W3VSSe7 (space group #156) by PBE+D3(BJ) => mean atomic volume 19 Å^3/atom
B2 cesium bromide, -1.2% equibiaxial strain in (110) by GGA-PBEsol => mean atomic volume 38 Å^3/atom
NaCl-type rubidium bromide by PBE+D3 => CBM effective mass 0.38 m_e
Ni4AgZn5 (space group #123), ε_[110] = -0.75%, uniaxial by GGA-PBE => density of electronic states g(E) within roughly 0.2 eV on either side of the Fermi level 0.335 states/eV per atom, ΔE vs. the undeformed cell 0.203 meV/atom, applied uniaxial stress (σ > 0 for tension) -0.743 GPa
CuO2 (space group Fd-3m), at 4 GPa by GGA-PBE => mean atomic volume 11 Å^3/atom [expt.: CuO2 (Fmmm) at ambient pressure: volume 18.93 Å³/atom (diffraction)]
Cu3Au-type PtNi3, P = 6 GPa by GGA-PBE (remark: without LO-TO splitting) => ω_max(Γ) 264 cm-1
Li7Cu2N3 (space group #166) by MACE-MPA-0+D3(BJ) (machine-learned potential) => ΔE_f -0.4 eV per atom
MnFeNi (space group Imm2) by TPSS (remark: doubtful) => mean Fermi velocity ⟨v_F⟩ 2.187 10⁵ m/s
WGeO4 (space group #52) by PET-OMAD-S (machine-learned potential) => mean atomic volume 13 Å^3/atom
RbKMg2F6 (space group Fm-3m) by rSCAN => calculated min. direct gap 8.260 eV
BST50 (space group #38) by LDA => CBM effective mass 0.60 m_e
MnNiAs2 (space group P-3m1), -1.2% biaxial strain in the (0001) plane by GGA-PBE (remark: not the ground state) => mean atomic volume 15 Å^3/atom
MgZnO2 (space group #115) by LDA => mean atomic volume 11 Å^3/atom
γ-silver iodide by GFN1-xTB (tight binding) => mean atomic volume 36 Å^3/atom [expt.: volume 34.31 Å³/atom (diffraction)]
NaAgSe (space group #129), +1.5% equibiaxial strain in (001) by GGA-PBE => ΔE vs. the undeformed cell 1.561 meV/atom, mean in-plane stress (negative in compression) 0.706 GPa
Bi2Te2Se, sheet, +2% biaxial strain in its plane by GGA-PBE => calculated min. direct gap 1.165 eV